Within PBE, CoAuCu2Sn4 [No. 156] (external pressure of 3 GPa) is found to have a V/N of 19 Å³/atom.
CoSnSb2 [No. 160] was studied in PET-OMat-S (machine-learned potential), where its c44 equals 1.92 GPa and its polycrystalline Poisson's ratio ν (Hill average) equals 0.444.
Within PBEsol, FeB-type TiSi [No. 62] (under uniaxial strain of +2.4% in the [001] direction) is found to have a maximum distance from Ti to its first-shell neighbors of 2.760 angstrom and a mean transverse normal strain of -0.494 %.
MoNbCo6 [P4/mmm] was studied in PBEsol, where its E_f equals -0.1 eV per atom.
Within PET-OMat-S (machine-learned potential), MnPtSb [F-43m] (remark: without LO-TO splitting) is found to have a highest-frequency Γ mode without LO–TO splitting of 171 cm-1.
Within LDA, ScYO3 [No. 167] is found to have a calculated electronic band gap of 3.4 eV. As measured, ScYO3 (phase not stated) has a band gap of 5.8 eV (film, co-sputtered on Ge).
ordered Mg0.5Zn0.5O [No. 123] ((001) in-plane biaxial strain of -1.5%) was studied in LDA+U, where its V/N equals 9 Å³/atom.
2H delafossite CuInO2 ((0001) in-plane biaxial strain of -3.6%) was studied in LDA, where its calculated direct gap E_g,dir equals 0.866 eV.
zinc-blende SnC [No. 216] was studied in HSE06@PBE, where its calculated direct gap E_g,dir equals 1.546 eV.
ordered Hf0.5Ti0.5Se2 [No. 115] was studied in PBEsol, where its V/N equals 22 Å³/atom.
SnMoTe4 [No. 11] (external pressure of 2 GPa) was studied in LDA, where its density of states within about 0.4 eV of the Fermi energy equals 0.597 states/eV per atom.
MgHf2O5 [No. 63] ((010) in-plane biaxial strain of +0.5%) was studied in SevenNet-0 (machine-learned potential), where its energy relative to the unstrained structure equals 0.508 meV per atom and its average in-plane stress (tensile positive) equals 1.200 GPa.
Within MS2, Ni2AgAl [Fm-3m] (remark: doubtful: it includes the strain energy of another functional's geometry) is found to have an E_f of -0.1 eV per atom.
MoN [P63mc] was studied in r2SCAN, where its density of states within about 0.2 eV of the Fermi energy equals 0.602 states/eV per atom.
Within PET-OMAD-S+D3(BJ) (machine-learned potential), Co2GeSi [P21] (+1% biaxial strain in the (001) plane) is found to have a V/N of 11 Å³/atom.
Within PBE, AgWO3 [Pm-3m] is found to have a V/N of 12 Å³/atom.
Within PBEsol, rhombohedral Ba2BiSbO6 ((10-10) in-plane biaxial strain of -1.6%) is found to have a V/N of 15 Å³/atom. In experiments on unstrained Ba2BiSbO6 (R-3), the volume is 15.66 Å³/atom (diffraction).
HfZr2TiO8 [C222] (+3% biaxial strain in the (001) plane) was studied in HSE06, where its calculated electronic band gap equals 4.6 eV.
Within PBE, half-Heusler NbCoSn ((001) in-plane biaxial strain of -1.5%) is found to have a calculated electronic band gap of 1.0 eV.
Within r2SCAN, ordered W0.5Mo0.5O3 [No. 129] (external pressure of 10 GPa) is found to have a volume change of -5.704 %.
NaLi2F3 [I4/mmm] was studied in HSE06@PBE, where its calculated direct gap E_g,dir equals 9.491 eV.
Within MACE-MPA-0 (machine-learned potential), GaAl5N3As3 [No. 156] (at the lattice parameters of GaAl5N3P3) is found to have a c44 of 38.88 GPa, a polycrystalline Poisson's ratio ν (Hill average) of 0.389, a speed of sound (longitudinal, polycrystalline) of 6.580 km s⁻¹, a polycrystalline shear wave velocity of 2.802 km s⁻¹ and a θ_D^el of 381.0 K.
ordered In0.8Ga0.2P0.4As0.6 [No. 160] was studied in LAK, where its calculated direct gap E_g,dir equals 0.576 eV.
CuO [No. 186] was studied in r2SCAN, where its E_f equals -0.5 eV per atom. Experimentally, CuO (tenorite, C2/c) has a formation enthalpy of -157.3 kJ/mol (298 K).
Within HSE06@PBE, SrSnO2 [No. 99] is found to have a calculated electronic band gap of 1.3 eV.
SnWO5 [Pmn21] was studied in PBEsol, where its average electron effective mass equals 0.64 m₀.
ordered Sn0.25Ge0.25Si0.5O2 [No. 10] ((001) in-plane biaxial strain of +2.4%) was studied in MACE-MPA-0+D3(BJ) (machine-learned potential), where its energy relative to the unstrained structure equals 13.02 meV per atom and its average in-plane stress (tensile positive) equals 9.231 GPa.
Within PBE, TiSnS4 [No. 74] (uniaxial strain ∥ [001]: +1%, transverse dimensions constant) is found to have an energy relative to the unstrained structure of 0.283 meV per atom and a σ (uniaxial, tension positive) of 0.574 GPa.
Within r2SCAN+D3(BJ), WSTe [R3m] is found to have a V/N of 21 Å³/atom.
Within vdW-DF-cx, ScNbSi [Fmmm] (+2.25% shear strain between [001] and [010]) is found to have a density of states within about 0.2 eV of the Fermi energy of 0.575 states/eV per atom.
ordered In0.5Al0.5N [No. 122] ((001) in-plane biaxial strain of +3.6%) was studied in HSE06@PBE, where its calculated direct gap E_g,dir equals 2.208 eV. When In0.5Al0.5N (alloy, wurtzite, P63mc) is measured, the optical gap is 2.56 eV (film, sputtered on sapphire, degenerate n-type 10^20-10^21 cm-3, Burstein-Moss shifted).
Within PBE, CoAgAlAs [Pm] (-1.5% biaxial strain in the (001) plane) is found to have a maximum distance from Ag to its first-shell neighbors of 3.091 angstrom and an out-of-plane strain normal to (001) of 1.650 %.